DFT results

| Compound | Symmetry | Theory | Result | observed |
|---|---|---|---|---|
| Rb4ZnGa12Sb4P6(110) | No. 217 | DFT (r2SCAN) | surface energy per unit area 0.5 J m⁻² | - |
| AlS | No. 58 | DFT (r2SCAN) | total magnetic moment per atom 0.0 μB/atom | - |
| rhombohedral PbZrO3 | No. 160 | r²SCAN+rVV10 | average volume per atom 15 Å³ per atom | PbZrO3 (Pbam): volume 14.25 Å³/atom (300 K, diffraction) |
| SbAsTe2Se(01-12) | No. 156 | r²SCAN+rVV10 | surface energy per unit area 0.3 J m⁻² | - |